Computed values

| formula | space group | functional | total (electronic + ionic) dielectric constant | measured |
|---|---|---|---|---|
| Hf3SnO8 | No. 3 | r²SCAN | 18.6 | Hf3SnO8 (alloy, Pbcn): static permittivity 13 (dielectric measurement) |
| MnHf(SO4)3 | R3c | r2SCAN+U and HSE06 | 7.0 | - |
| LaBiO4 | No. 88 | r²SCAN | 35.9 | - |
| ordered Cd0.5Zn0.5S | No. 31 | r²SCAN | 8.9 | - |
| La2MgNiO6 | No. 148 | r2SCAN+U | 23.2 | - |
| ordered Hf0.5Zr0.5GeO4 | No. 119 | r²SCAN | 14.1 | - |
| Cs2ZrSe3 | No. 63 | r2SCAN and r2SCAN+rVV10 | 9.7 | - |
| AlRhO3 | No. 194 | r²SCAN | 10.1 | - |
| chalcopyrite NaPN2 | No. 122 | r²SCAN | 9.3 | - |
| thallium tantalum selenide | No. 217 | r2SCAN and r2SCAN+rVV10 | 17.6 | - |
| Na4Mn2O5 | No. 70 | r2SCAN+U and HSE06 | 7.8 | - |
| Zn2GeO4 | R-3 | r²SCAN | 7.9 | static permittivity 7.02 (polycrystal, infrared dispersion analysis) |
| BaNiP2O7 | P-1 | r2SCAN+U and HSE06 | 7.8 | - |
| 9R-barium manganese trioxide | - | r2SCAN+U and HSE06 | 20.2 | - |
| Na2AuAs | No. 63 | r²SCAN | 20.9 | - |
| Zn2MnSe3 | No. 9 | r2SCAN and PBEsol+U | 9.8 | - |
| Ga2Se5 | No. 87 | r2SCAN and r2SCAN+rVV10 | 23.4 | - |
| Sr3Ti2MoO9 | No. 12 | r2SCAN+U and PBEsol+U | 77.6 | - |
| ZnSiAsP | No. 9 | r²SCAN | 11.9 | - |
| CaSbF5 | No. 9 | r²SCAN | 7.3 | - |
| LaMo3(BO3)4 | No. 155 | r2SCAN+U and HSE06 | 11.6 | - |
| europium dihydride | No. 62 | r2SCAN and HSE06 | 10.3 | - |
| MgBe2P2 | P-3m1 | r²SCAN | 16.4 | - |
| Mg3Si4O10(O2) | Cc | r2SCAN and r2SCAN+rVV10 | 6.0 | - |
| Bi2OSe2 | No. 36 | r2SCAN and r2SCAN+rVV10 | 65.0 | - |
| wurtzite beryllium selenide | - | r²SCAN | 7.4 | - |
| HfTi2S6 | No. 162 | r2SCAN and r2SCAN+rVV10 | 67.4 | - |
| barium tungsten oxide | No. 141 | r²SCAN | 6.7 | BaWO4 (scheelite, I41/a): static permittivity 8.1 (ceramic, at microwave frequency) |
| yttrium oxide fluoride | No. 62 | r²SCAN | 13.2 | - |
| K3ScSi2O7 | No. 194 | r²SCAN | 8.5 | - |
| MgGe(PO4)2 | C2/m | r²SCAN | 8.5 | - |
| AgAlGeSe4 | No. 82 | r2SCAN and r2SCAN+rVV10 | 9.4 | - |